Calculated properties

compound & space group & system & functional & remark & result & measured \\
\hline
CdAlAsS & Pmn2$_{1}$ & - & DFT (r2SCAN) & - & calculated band gap 1.8 eV & - \\
TiPt$_{5}$Si & P4/mmm & neutral Pt vacancy (V$_{Pt}$) & DFT (PBEsol) & - & change of the net moment by a vacancy 0.00 μB & - \\
Na$_{7}$Mg$_{8}$CdOF$_{23}$ & Pm & - & r2SCAN+rVV10 & - & net magnetic moment 0.0 μB per atom & - \\
GaTaW$_{8}$Se$_{3}$S$_{15}$ & P3m1 & - & hybrid DFT (HSE06) & - & calculated least direct gap 1.99 eV & - \\
Ta2Ni5Pd & P4/mmm & - & DFT (r2SCAN) & - & shear modulus 101 GPa; Young's modulus 265 GPa & - \\
LaInSb & P4/nmm & ISPIN = 1 & r2SCAN+rVV10 & - & formation energy -1.0 eV per atom & - \\
BaBi$_{2}$O$_{6}$(0001) surface & P$\bar{3}$1m & - & DFT (r2SCAN) & - & surface energy 0.7 J/m² & - \\
delafossite LaCuO$_{2}$ & R$\bar{3}$m & - & hybrid DFT (HSE06) & - & formation energy -2.4 eV per atom & - \\
SrPd$_{5}$ & P6/mmm & - & r2SCAN with the RPA's correction & - & mean energy of a set of vacancies with the RPA's correction 1.37 eV & - \\
Cs$_{2}$ZnSnS$_{4}$(001) surface & Fddd & - & r2SCAN+rVV10 & - & surface energy 0.2 J/m² & - \\
Zr$_{2}$Ru$_{5}$Ga$_{2}$ & Cmcm & - & DFT (r2SCAN) & - & formation energy -0.5 eV per atom & - \\
TiCo$_{2}$Ni & P4/mmm & - & DFT (r2SCAN) & - & shear modulus 99 GPa; Young's modulus 253 GPa & - \\
LaNi$_{2}$Si$_{2}$ & I4/mmm & - & DFT (r2SCAN) & - & density 6.38 g/cm³; energy above competing phases -8 meV/atom; cohesive energy 5.28 eV/atom; states at Fermi level 0.71 per eV per atom & - \\
GdLuAcO3N & Pnma & - & DFT (r2SCAN) & - & volume 15 Å³ per atom & - \\
tetragonal dimanganese boride & - & - & DFT (r2SCAN) & - & volume 9 Å³ per atom & volume 9.29 Å³/atom (diffraction) \\
Lu$_{4}$TaC$_{4}$ & C2/m & - & DFT (r2SCAN) & the magnetic order is undecided & largest atomic moment 0.04 μB; magnetisation 0.07 T; size of the spin polarisation at Fermi level 53 % & - \\
MgNi$_{2}$O$_{4}$ & Cccm & - & r2SCAN+U & - & net magnetic moment 0.0 μB per atom & - \\
Ti$_{8}$Ta$_{4}$PtAu$_{11}$C$_{8}$ & R$\bar{3}$m & - & DFT (r2SCAN) & - & volume 14 Å³ per atom & - \\
La$_{2}$RuIr$_{5}$(01$\bar{1}$2) surface & P$\bar{3}$m1 & - & r2SCAN+rVV10 & - & surface energy 2.2 J/m² & - \\
Cu$_{4}$Al & P2$_{1}$3 & - & DFT (r2SCAN) & - & shear modulus 55 GPa; Young's modulus 148 GPa & - \\
Co$_{6}$GeB$_{2}$ & Immm & H interstitial (H$_{i}$) & DFT (r2SCAN) & - & binding energy of one added H atom -0.08 eV; volume that one added H atom takes up 1.6 Å³; change of the cell's net moment with one H atom added -0.70 μB; net moment lost on adding one H atom 0.70 μB & - \\
huttonite (thorium orthosilicate) & - & - & hybrid DFT (HSE06) & - & calculated least direct gap 7.03 eV; calculated band gap with spin-orbit coupling 6.93 eV & - \\
ScInAl2O6 & R3 & - & hybrid DFT (HSE06) & - & calculated least direct gap 5.30 eV & - \\
rubidium chromate(010) surface & Pnma & ISPIN = 1 & r2SCAN+U & - & surface energy 0.3 J/m² & - \\
TbCu2Al & Fm-3m & face: (1 0 0) & a learned potential, on slabs that it relaxed and DFT didn't & - & mean surface energy of the equilibrium shape, from slabs that a learned potential relaxed and DFT didn't 1.56 J/m²; share of the equilibrium shape on its main form of face, from slabs that a learned potential relaxed and DFT didn't 44 %; flatness of the equilibrium shape, from slabs that a learned potential relaxed and DFT didn't 1; elongation of the equilibrium shape, from slabs that a learned potential relaxed and DFT didn't 1; sphericity of the equilibrium shape, from slabs that a learned potential relaxed and DFT didn't 0.97; share of the equilibrium shape on {100}, from slabs that a learned potential relaxed and DFT didn't 13 % & - \\
B-phase vanadium dioxide(001) surface & - & - & DFT (r2SCAN) & - & surface energy 0.6 J/m² & - \\
magnesium tin nitride & Pna2$_{1}$ & - & hybrid DFT (HSE06) & - & calculated band gap 2.3 eV & MgSnN2 (alloy, Fm-3m): band gap 2.3 eV \\
Zr$_{2}$Sb$_{2}$O$_{7}$ & C2/c & - & DD-r2SCANH with spin-orbit coupling & - & excess of the least direct gap over the band gap by DD-r2SCANH 0.05 eV & - \\
LaIn$_{3}$ & Pm$\bar{3}$m & - & DFT (r2SCAN) & - & net magnetic moment 0.0 μB per atom & - \\
antimony selenobromide & Pnma & - & r2SCAN+D4 & - & net magnetic moment 0.0 μB per atom & - \\
LiBeSb & P6$_{3}$mc & - & r2SCAN+rVV10 & - & formation energy -0.3 eV per atom & - \\
YbTi8O6 & P2/m & (001) surface & DFT (r2SCAN) & - & work function 2.5 eV & - \\